GGA-PBEsol predicts that K<sub>2</sub>CdF<sub>6</sub> [No. 225] (remark: without LO-TO splitting) has an ω<sub>max</sub>(Γ) of 473 cm⁻¹. GGA-PBEsol gives WNi [No. 51] (remark: without LO-TO splitting) an ω<sub>max</sub>(Γ) of 252 cm⁻¹. r2SCAN+D4 gives AcSCl [No. 216] (remark: without LO-TO splitting) an ω<sub>max</sub>(Γ) of 225 cm⁻¹. rVV10 predicts that Tl<sub>3</sub>TeBr [No. 12] (on the lattice of Tl3TeCl) (remark: without LO-TO splitting) has an ω<sub>max</sub>(Γ) of 107 cm⁻¹. GGA-PBEsol gives Sr<sub>5</sub>BaO<sub>6</sub> [No. 12] (remark: without LO-TO splitting) an ω<sub>max</sub>(Γ) of 421 cm⁻¹. r²SCAN predicts that monoclinic AgCNS (at 16 GPa) (remark: without LO-TO splitting) has an ω<sub>max</sub>(Γ) of 2231 cm⁻¹. In experiments on AgCNS (C2/c) at ambient pressure, the highest zone-centre phonon is 2150 cm⁻¹ (powder, Raman). GGA-PBEsol gives V<sub>2</sub>MoO<sub>8</sub> [No. 35] (+2% uniaxial strain along [001]) (remark: without LO-TO splitting) an ω<sub>max</sub>(Γ) of 985 cm⁻¹. GGA-PBEsol gives FeCr2S4 [C2/m] (remark: without LO-TO splitting) an ω<sub>max</sub>(Γ) of 450 cm⁻¹. Experiment gives FeCr2S4 (cubic spinel, Fd-3m) a highest zone-centre phonon of 380 cm⁻¹ (single crystal, FIR reflectivity). r²SCAN gives MgCd<sub>2</sub>Zn<sub>3</sub>S<sub>6</sub> [No. 156] (remark: without LO-TO splitting) an ω<sub>max</sub>(Γ) of 392 cm⁻¹. PET-OMat-S (machine-learned potential) predicts that V2MnFeRu4 [I4/mmm] (remark: without LO-TO splitting) has an ω<sub>max</sub>(Γ) of 274 cm⁻¹. GGA-PBEsol predicts that Rh<sub>2</sub>FeSb [No. 139] (remark: without LO-TO splitting) has an ω<sub>max</sub>(Γ) of 218 cm⁻¹. HSE gives HfVAl<sub>2</sub> [No. 123] (remark: without LO-TO splitting) an ω<sub>max</sub>(Γ) of 331 cm⁻¹. HSE06+D3 gives antimonselite (Sb<sub>2</sub>Se<sub>3</sub>) (-2% uniaxial strain along [001]) (remark: without LO-TO splitting) an ω<sub>max</sub>(Γ) of 240 cm⁻¹. As measured, unstrained Sb2Se3 (orthorhombic Pbnm, Pnma) has a highest zone-centre phonon of 213.3 cm⁻¹ (single crystal, Raman spectroscopy). r²SCAN predicts that Ta<sub>3</sub>Cr [No. 123] (+2% biaxial strain in the (100) plane) (remark: without LO-TO splitting) has an ω<sub>max</sub>(Γ) of 252 cm⁻¹. MACE-MPA-0 (machine-learned potential) gives Ta4NbVC3 [P3m1] (remark: without LO-TO splitting) an ω<sub>max</sub>(Γ) of 586 cm⁻¹. PET-OMAD-S (machine-learned potential) predicts that Sr2MgWO6 [P-1] (remark: without LO-TO splitting) has an ω<sub>max</sub>(Γ) of 837 cm⁻¹. In the lab, Sr2MgWO6 (I4/m) shows a highest zone-centre phonon of 857 cm⁻¹ (powder, Raman). r²SCAN predicts that BaBi<sub>2</sub>O<sub>4</sub> [No. 12] (remark: without LO-TO splitting) has an ω<sub>max</sub>(Γ) of 523 cm⁻¹. MACE-MPA-0 (machine-learned potential) predicts that HfTiOS [No. 164] (remark: without LO-TO splitting) has an ω<sub>max</sub>(Γ) of 380 cm⁻¹. PET-OMat-S (machine-learned potential) predicts that Be<sub>2</sub>Si<sub>2</sub>P<sub>3</sub>As [No. 5] (remark: without LO-TO splitting) has an ω<sub>max</sub>(Γ) of 585 cm⁻¹. r²SCAN predicts that Cu2ZnCdV2O8 [C2/m] (remark: without LO-TO splitting) has an ω<sub>max</sub>(Γ) of 842 cm⁻¹. MACE-MPA-0 (machine-learned potential) gives Mg2VO4 [C2/m] (remark: without LO-TO splitting) an ω<sub>max</sub>(Γ) of 697 cm⁻¹. GGA-PBEsol gives Eu2Au4ZnGaIn2 [C222] (remark: without LO-TO splitting) an ω<sub>max</sub>(Γ) of 183 cm⁻¹. GGA-PBEsol predicts that Au<sub>7</sub>Cu [No. 225] (remark: without LO-TO splitting) has an ω<sub>max</sub>(Γ) of 169 cm⁻¹. PET-MAD-S 1.6 (machine-learned potential) predicts that MoSi [No. 221] (remark: without LO-TO splitting) has an ω<sub>max</sub>(Γ) of 304 cm⁻¹.